Q: What does r²SCAN give for CoSn-type RhPb?
A: The average volume per atom is 21.0 Å³/atom.
In experiments on it, the volume is 20.61 Å³/atom (diffraction).